| formula | symmetry | case | measured | method | calculated Eg (direct) [eV] |
|---|---|---|---|---|---|
| O3-NaRhO₂ | #166 | - | band gap = 1.8 eV (298 K, UV-vis diffuse reflectance) | DFT (PBEsol) | 1.356 |
| Al₃P₂N | #44 | - | - | DFT (PBEsol) | 0.227 |
| CaC2-type BaO₂ | - | -2.4% biaxial strain in the (001) plane | - | PBE0@PBE | 4.779 |
| rock-salt RbCl | - | - | band gap = 8.3 eV | GW (G₀W₀@LDA) | 7.832 |
| potassium lithium selenide (KLiSe) | #129 | -0.75% biaxial strain in the (110) plane | - | hybrid DFT (HSE06) | 3.752 |
| calcium zinc oxide (CaZnO₂) | #141 | - | - | DFT (LDA) | 2.963 |
| antifluorite Na₂Se | - | +1% biaxial strain in the (001) plane | - | HSE06@PBE | 2.869 |
| antifluorite Li₂Se | - | +2% uniaxial strain along [111] | - | WC | 3.217 |
| B2AlP2Sb | P3m1 | - | - | PBE0 | 2.136 |
| NaHF₂ | #166 | - | - | DFT (PBEsol) | 7.020 |
| wurtzite GaN | P63mc | -0.75% biaxial strain in the (0001) plane | unstrained GaN (P63mc): band gap = 3.39 eV (bulk) | DFT (LDA) | 2.190 |
| potassium yttrium selenide (KYSe₂) | #166 | on the lattice of KYS2 | - | DFT (PBE) | 2.372 |
| stishovite (SiO₂) | - | -1.2% uniaxial strain along [110] | unstrained SiO2 (P42/mnm): optical gap = 8.75 eV (single crystal, 290 K, optical absorption threshold) | HSE06@PBE | 7.628 |
| zinc selenide (ZnSe) | - | +3% biaxial strain in the (110) plane, other dimensions held | unstrained ZnSe (zincblende, F-43m): band gap = 2.7 eV (298 K) | GW (G₀W₀@PBE) | 1.971 |
| gallium arsenide (GaAs) | - | at 1 GPa | GaAs (cubic, F-43m) at ambient pressure: band gap = 1.42 eV (direct) | PBE+D3 | 0.436 |
| layered alpha-LiAlO₂ | - | -1.5% uniaxial strain along [0001] | - | HSE06@PBE | 8.462 |
| α-BeSO₄ | - | -2% biaxial strain in the (001) plane | - | HSE06@PBE | 9.345 |
| ordered ZnS₀.₅Se₀.₅ | #156 | -1.5% biaxial strain in the (0001) plane | - | rSCAN | 2.128 |
| wurtzite MgSe | - | +2% biaxial strain in the (0001) plane, other dimensions held | unstrained MgSe (zinc blende, F-43m): band gap = 4.05 eV (300 K) | PW91 | 2.415 |
| K2PdF4 | P4/mmm | - | - | PBE0@PBE | 4.067 |
| In₃P₂As | #119 | - | - | HSE06@PBE | 0.934 |
| half-Heusler ScNiSb | - | +1.2% uniaxial strain along [001] | - | mBJ | 1.216 |
| PbSnTe2 | R-3m | - | - | HSE06@PBE | 0.534 |
| ZnGeN₂ | #166 | - | ZnGeN2 (Pna21): band gap = 3.2 eV (powder, diffuse reflectance at room temperature) | HSE06@PBE | 2.211 |
| Li2O | Fm-3m | at 2 GPa | - | GW (G₀W₀@PBE) | 8.090 |
| strontium tungsten selenide (SrWSe₄) | #88 | - | - | HSE06@PBE | 1.480 |
| rock-salt CaS | Fm-3m | +2.4% biaxial strain in the (001) plane | unstrained CaS (Fm-3m): smallest direct gap = 5.34 eV | GW (G₀W₀@PBE) | 5.011 |
| beryllium zinc sulfide (BeZnS₂) | #115 | - | - | DFT (PBEsol) | 3.055 |
| antifluorite Rb2S | Fm-3m | -1.2% biaxial strain in the (110) plane | - | rSCAN | 2.843 |
| B₂AsSb | #115 | - | - | DFT (PBEsol) | 0.822 |
| platinum sulfide (PtS) | #131 | +3% uniaxial strain along [001] | unstrained PtS (P42/mmc): optical gap = 0.8 eV (298 K) | HSE06@PBE | 1.342 |
| ordered AlP₀.₅Sb₀.₅ | #115 | -2% uniaxial strain along [100] | - | PBEsol0 | 1.756 |